DFT results

Ag3 Cu1 Ni2 Sn2 (Amm2, No. 38) by WC (remark: doubtful) -> density of states within about 0.2 eV of the Fermi level 0.450 states/eV per atom
O4 Ti1 V1 (Cmmm, No. 65), on the lattice of TiNbO4 by GGA-PBE -> density of states within about 0.2 eV of the Fermi level 0.506 states/eV per atom, spin polarisation near the Fermi level 99.99 %, largest spin moment on one atom 1.003 μB
C2 N3 Nb3 Zr2 (R3m, No. 160) by AM05 -> density of states within about 0.2 eV of the Fermi level 0.331 states/eV per atom
Hg3SnS2Te2 (P4/mmm), on the lattice of Pb3SnS2Te2 by r²SCAN -> density of states within about 0.2 eV of the Fermi level 0.396 states/eV per atom
BiRuO3 (R3c), +1.5% uniaxial strain along [0001] by GGA-PBEsol -> density of states within about 0.2 eV of the Fermi level 0.714 states/eV per atom
beta′-ZnAg (Pm-3m, No. 221) by RPBE -> density of states within about 0.2 eV of the Fermi level 0.257 states/eV per atom, mean Fermi velocity 13.90 10⁵ m/s, shear modulus (Hill average) 19.89 GPa, Young's modulus (Hill average) 54.94 GPa, elastic constant C11 82.67 GPa, elastic constant C12 74.31 GPa; vs measured: C11 = 101.9 GPa (ultrasonic pulse-echo data of Matsuo 1980)
Ga1 Na1 Se1 Te1 (P63mc, No. 186), on the lattice of InGaSeTe by PBE+D3(BJ) -> density of states within about 0.2 eV of the Fermi level 0.921 states/eV per atom
Ba1 O2 P1 Ta1 (P4/mmm, No. 123) by GGA-PBEsol -> density of states within about 0.2 eV of the Fermi level 0.211 states/eV per atom
Cu3PSb (Pmm2) by GGA-PBE (remark: doubtful) -> density of states within about 0.2 eV of the Fermi level 0.352 states/eV per atom
N1 Sc1 (Fm-3m, No. 225), on the lattice of NbN by GGA-PBE -> density of states within about 0.2 eV of the Fermi level 0.029 states/eV per atom
Si1 Sn2 (Imma, No. 74) by SCAN -> density of states within about 0.2 eV of the Fermi level 0.068 states/eV per atom
Co2 Fe3 Ni3 (P-4m2, No. 115) by GGA-PBEsol -> density of states within about 0.2 eV of the Fermi level 0.768 states/eV per atom, spin polarisation near the Fermi level -47.76 %, largest spin moment on one atom 2.586 μB